hexagonal CsAlF4: theory against experiment

Lattice constant a
- calculated, HSE06 hybrid DFT: 9.578 Å
- measured: 9.5 Å (diffraction)

Volume
- calculated, DFT (PBE): 16.98 Å³/atom
- calculated, HSE06 hybrid DFT: 16.46 Å³/atom
- measured: 16.12 Å³/atom (diffraction)

Lattice constant c
- calculated, HSE06 hybrid DFT: 3.728 Å
- measured: 3.713 Å (diffraction)